Task: estimate the GGA-PBE result for Zr$_{2}$Cd (I4/mmm).
Answer: density of states within about 0.2 eV of the Fermi energy 0.930 states/eV per atom

Q: What does GGA-PBE give for La$_{3}$AlC (Pm$\bar{3}$m) (under biaxial strain of +3% in the (001) plane)?
A: The density of states within about 0.2 eV of the Fermi energy is 0.763 states/eV per atom, the strain energy is 17.46 meV/atom and the ⟨σ$_{∥}$⟩ (tension positive) is 3.224 GPa.

Task: estimate the WC result for TaZrCN (P3m1) (+1.2% [1$\bar{1}$00] uniaxial strain).
Answer: density of states within about 0.2 eV of the Fermi energy 0.719 states/eV per atom and avg. Fermi velocity v$_{F}$ 2.954 10⁵ m/s

Q: What does GGA-PBEsol give for Zr$_{2}$V$_{3}$Ni (R$\bar{3}$m)?
A: The density of states within about 0.2 eV of the Fermi energy is 1.156 states/eV per atom.

Task: estimate the GGA-PBEsol result for LiCuPbN2 (P-4m2) (remark: doubtful).
Answer: density of states within about 0.2 eV of the Fermi energy 0.161 states/eV per atom

Q: What does LDA give for VNb2GeSi5 (I4mm) (at 3 GPa)?
A: The density of states within about 0.2 eV of the Fermi energy is 0.337 states/eV per atom.

Q: What does LDA give for CaF2-type NiSi$_{2}$ (under biaxial strain of +2.4% in the (001) plane)?
A: The density of states within about 0.2 eV of the Fermi energy is 0.290 states/eV per atom, the avg. Fermi velocity v$_{F}$ is 6.727 10⁵ m/s, the strain energy is 6.808 meV/atom and the ⟨σ$_{∥}$⟩ (tension positive) is 3.806 GPa.

Task: estimate the WC result for SbAs (R3m) (+3% shear deformation between [11$\bar{2}$0] and [0001]).
Answer: density of states within about 0.2 eV of the Fermi energy 0.098 states/eV per atom

Task: estimate the AM05 result for SnSi$_{3}$CGe$_{3}$ (Pmm2).
Answer: density of states within about 0.2 eV of the Fermi energy 0.172 states/eV per atom

Q: What does r2SCAN+rVV10 give for a sheet of VWSe4 (+4% biaxial strain in its plane)?
A: The density of states within about 0.2 eV of the Fermi energy is 0.342 states/eV per atom, the spin polarization ratio near the Fermi energy is -43.93 % and the maximum site-projected spin moment is 1.032 Bohr magnetons.

Q: What does GGA-PBE give for RbNiFeAs$_{2}$ (I$\bar{4}$m2)?
A: The density of states within about 0.2 eV of the Fermi energy is 0.520 states/eV per atom.

Q: What does r²SCAN give for LiAg$_{3}$Pd$_{2}$H$_{4}$ (Amm2) (+2% axial strain along [100] at fixed cross-section)?
A: The density of states within about 0.2 eV of the Fermi energy is 0.110 states/eV per atom.

Q: What does GGA-PBE give for Zr$_{2}$HfCN$_{2}$ (P3m1) (using the Ti$_{2}$HfCN$_{2}$ cell parameters)?
A: The density of states within about 0.2 eV of the Fermi energy is 0.256 states/eV per atom.

In the lab, ScFeGe (P-62m) shows an ordered moment of 0.53 μB (for Fe, at 4 K, by neutron diffraction, on a single crystal).
Q: What does GGA-PBE give for ScFeGe (P$\bar{6}$2m) (under biaxial strain of +1% in the (10$\bar{1}$0) plane)?
A: The density of states within about 0.2 eV of the Fermi energy is 1.001 states/eV per atom, the spin polarization ratio near the Fermi energy is -47.27 %, the maximum site-projected spin moment is 2.090 Bohr magnetons, the strain energy is 1.479 meV/atom and the ⟨σ$_{∥}$⟩ (tension positive) is 1.646 GPa.

Experimentally, unstrained Cr3Te4 (monoclinic, C2/m) has an ordered moment of 2.68 μB (single crystal, for Cr, 3 K, field-dependent magnetization M(H)).
Task: estimate the GGA-PBE result for Cr$_{3}$Te$_{4}$ (C2/m) (under biaxial strain of -2% in the (010) plane).
Answer: density of states within about 0.2 eV of the Fermi energy 0.370 states/eV per atom, spin polarization ratio near the Fermi energy 76.41 %, maximum site-projected spin moment 3.319 Bohr magnetons, strain energy 5.504 meV/atom and ⟨σ$_{∥}$⟩ (tension positive) -1.799 GPa

Task: estimate the GGA-PBEsol result for AuCuSn$_{8}$ (C222) (-2% [100] uniaxial strain).
Answer: density of states within about 0.2 eV of the Fermi energy 0.434 states/eV per atom, strain energy 1.577 meV/atom and σ$_{uniaxial}$ (tensile > 0) -1.167 GPa

Q: What does vdW-DF give for KLaNb2O6 (P4/mmm)?
A: The density of states within about 0.2 eV of the Fermi energy is 0.281 states/eV per atom.

Task: estimate the revPBE result for CdGeAs4P2 (P-6m2) (at 3 GPa) (remark: doubtful).
Answer: density of states within about 0.2 eV of the Fermi energy 0.316 states/eV per atom

Q: What does r2SCAN+rVV10 give for HfTiPtSe$_{6}$ (P3m1) (under biaxial strain of +4.5% in the (0001) plane) (remark: doubtful)?
A: The density of states within about 0.2 eV of the Fermi energy is 0.225 states/eV per atom.

Task: estimate the r²SCAN result for LaMnAu$_{2}$ (P4/mmm).
Answer: density of states within about 0.2 eV of the Fermi energy 0.560 states/eV per atom, avg. Fermi velocity v$_{F}$ 5.096 10⁵ m/s, spin polarization ratio near the Fermi energy -16.74 % and maximum site-projected spin moment 4.157 Bohr magnetons

Q: What does GGA-PBE give for BaTiO$_{2}$ (R3m) (using the BaHfO$_{2}$ cell parameters)?
A: The density of states within about 0.2 eV of the Fermi energy is 0.882 states/eV per atom and the avg. Fermi velocity v$_{F}$ is 1.971 10⁵ m/s.

Task: estimate the GGA-PBEsol result for Bi$_{2}$RuFeO$_{6}$ (R3) (under biaxial strain of -3% in the (11$\bar{2}$0) plane).
Answer: density of states within about 0.2 eV of the Fermi energy 0.600 states/eV per atom, maximum site-projected spin moment 3.540 Bohr magnetons, strain energy 8.094 meV/atom and ⟨σ$_{∥}$⟩ (tension positive) -3.604 GPa

Task: estimate the PW91 result for BaSrMgReO6 (F-43m) (-0.75% uniaxial strain along [001]).
Answer: density of states within about 0.2 eV of the Fermi energy 0.390 states/eV per atom, spin polarization ratio near the Fermi energy 76.81 % and maximum site-projected spin moment 0.655 Bohr magnetons

Task: estimate the LDA result for anti-NiAs-type NbN.
Answer: density of states within about 0.2 eV of the Fermi energy 0.201 states/eV per atom and avg. Fermi velocity v$_{F}$ 4.809 10⁵ m/s